| Compound | Symmetry | System | lab value | Theory | Remark | Average volume per atom [Å³/atom] |
|---|---|---|---|---|---|---|
| LiAgIn2Se4 | Ama2 | - | - | DFT (r2SCAN) | - | 27.4 |
| TiCoGeSi | Pmn2_1 | - | - | DFT (r2SCAN) | - | 13.4 |
| MgLa2 | I4/mmm | under 4.5 GPa pressure | - | DFT (PBEsol) | - | 27.6 |
| CuCoSnSe4 | Imma | - | - | hybrid DFT (HSE06) | - | 20.9 |
| CsNaLaRuO6 | F-43m | - | - | DFT (PBEsol) | - | 15.3 |
| Sc3MoN4 | P2/c | - | - | DFT (PBEsol) | - | 10.6 |
| chlorine | Cmce | uniaxial strain ∥ [100]: +0.75% | unstrained Cl (Cmce): volume = 27.53 Å³/atom (22 K, diffraction) | rev-vdW-DF2 | - | 25.7 |
| Sc3TaCo4 | P4/mmm | - | - | SevenNet-0 (machine-learned potential) | - | 15.0 |
| CuO | Fm-3m | - | CuO (C2/c): volume = 9.85 Å³/atom (diffraction) | DFT (LDA) | - | 8.8 |
| URh2Ge2 | I4/mmm | uniaxial strain ∥ [100]: +2.4% | - | DFT (r2SCAN) | - | 17.9 |
| Fe5Si | P-3m1 | +1% (0001) biaxial strain | - | r²SCAN+rVV10 | doubtful | 11.5 |
| C8H6I4 | P-1 | under 6 GPa pressure | - | PET-OMAD-S+D3(BJ) (machine-learned potential) | - | 12.4 |
| LuFeSi | P4/nmm | - | - | r²SCAN+rVV10 | - | 16.4 |
| Ti2GeN | R-3m | - | - | r²SCAN-L | - | 13.1 |
| PuPb | Cmmm | - | - | hybrid DFT (HSE06) | - | 28.9 |
| Fe3CoPdCu | P3m1 | - | - | PET-OMat-S (machine-learned potential) | - | 12.4 |
| CdZn4O5 | Immm | - | - | DFT (r2SCAN) | - | 10.5 |
| ZnN4H8Cl2 | C2/m | - | volume = 9.44 Å³/atom (diffraction) | DFT (PBEsol) | - | 9.2 |
| CaP4 | P2_1/c | - | - | hybrid DFT (HSE06) | - | 23.1 |
| HfMo3Se2Te6 | P3m1 | +1.2% uniaxial strain along [0001] | - | rev-vdW-DF2 | - | 25.5 |
| CsKCuBrCl6 | I-4m2 | - | - | MACE-MPA-0 (machine-learned potential) | - | 32.1 |
| InGa6As6Sb | R3m | under 8 GPa pressure | - | PET-OMat-S (machine-learned potential) | - | 22.8 |
| Ge4SSe2Te | I-42m | - | - | PET-OMat-S (machine-learned potential) | doubtful: it relaxed to a cell whose proportions differ from the given one's by over 8% | 30.5 |
| MoIr2Co | Cmcm | -0.75% (001) biaxial strain | - | DFT (PBEsol) | - | 13.1 |
| PbSnSeTe | Pmm2 | -1.2% (001) biaxial strain | - | DFT (PBEsol) | - | 29.4 |
| Co2NiAl3 | P3m1 | - | - | SevenNet-0 (machine-learned potential) | - | 13.6 |
| Al4SnGeTe2 | I-4 | uniaxial strain ∥ [110]: +2.4% | - | hybrid DFT (HSE06) | - | 28.8 |
| Pt6GeSi2 | Fmmm | +1.6% (001) biaxial strain | - | PET-OMAD-S (machine-learned potential) | - | 15.9 |
| C4H3N3 | Pc | - | volume = 10.74 Å³/atom (158 K, diffraction) | HSE06+D3 | - | 10.9 |
| Si2CN4 | Aea2 | uniaxial strain ∥ [010]: +0.5% | - | GFN1-xTB (tight binding) | - | 14.3 |
| LaTiAl2O6 | P4/mmm | - | - | DFT (r2SCAN) | - | 10.1 |
| C26H10F2N4S2 | P-1 | under 1 GPa pressure | C26H10F2N4S2 (P-1) at ambient pressure: volume = 11.63 Å³/atom (298 K, diffraction) | r²SCAN+D3(BJ) | - | 10.3 |